Simulation summary

At the r2SCAN meta-GGA level, TiCoP in Pnma shows a bulk modulus of 226 GPa. According to r2SCAN meta-GGA, Ti5V2B12 in Immm has a bulk modulus of 267 GPa. According to r2SCAN meta-GGA, Rb3TlLa2O4 in R-3m (no spin) has a bulk modulus of 48 GPa. According to r2SCAN meta-GGA, Yb2SiO4 in #70 has a bulk modulus of 115 GPa. According to r2SCAN meta-GGA, BeIrZr in #189 has a bulk modulus of 197 GPa. At the r2SCAN meta-GGA level, MoH in #225 shows a bulk modulus of 268 GPa. According to r2SCAN meta-GGA, C14 Mn2Sc in #194 (non-spin-polarized) has a bulk modulus of 183 GPa. At the DFT (PBE) level, TaHfGd2N4 in #10 shows a bulk modulus of 215 GPa. At the r2SCAN+rVV10 level, P2O5 in #8 shows a bulk modulus of 62 GPa. When P2O5 (amorphous) is measured, the bulk modulus is 24.8 GPa (293 K). According to r2SCAN meta-GGA, SnAuLa in #187 (non-spin-polarized) has a bulk modulus of 74 GPa. According to r2SCAN meta-GGA, WRuB2 in Imm2 has a bulk modulus of 317 GPa. According to DFT (PBE), anatase-type ZrO2 in #141 has a bulk modulus of 172 GPa. In experiments on ZrO2 (P21/c), the bulk modulus is 159 GPa (powder, 298 K, synchrotron X-ray diffraction under hydrostatic pressure). At the DFT (PBE) level, Rh11Sm2 in #164 shows a bulk modulus of 177 GPa. According to r2SCAN meta-GGA, Mo5Ti5Ge2B4 in #8 has a bulk modulus of 217 GPa. According to r2SCAN meta-GGA, Ta2CAs in #194 has a bulk modulus of 232 GPa. According to r2SCAN meta-GGA, AlNi4La in #65 has a bulk modulus of 135 GPa. As measured, AlNi4La (alloy, P6/mmm) has a bulk modulus of 126.6 GPa (ultrasound). According to r2SCAN meta-GGA, AlB2-type TiB2 in #191 has a bulk modulus of 261 GPa. As measured, it has a bulk modulus of 260 GPa (powder, high-pressure X-ray diffraction). According to r2SCAN meta-GGA, Hg2RbF6 in #123 has a bulk modulus of 68 GPa. According to r2SCAN+rVV10, ThAcS3 in #62 has a bulk modulus of 90 GPa. At the r2SCAN+rVV10 level, TlSbO3 in #163 shows a bulk modulus of 44 GPa. At the r2SCAN meta-GGA level, NbAcO4 in #88 shows a bulk modulus of 110 GPa. At the DFT (PBE) level, BaMg2Pb2 in P4/nmm shows a bulk modulus of 32 GPa. At the r2SCAN meta-GGA level, Mn2NiCu2 in C2/m shows a bulk modulus of 137 GPa. According to r2SCAN meta-GGA, Ir7Ta in #225 has a bulk modulus of 360 GPa.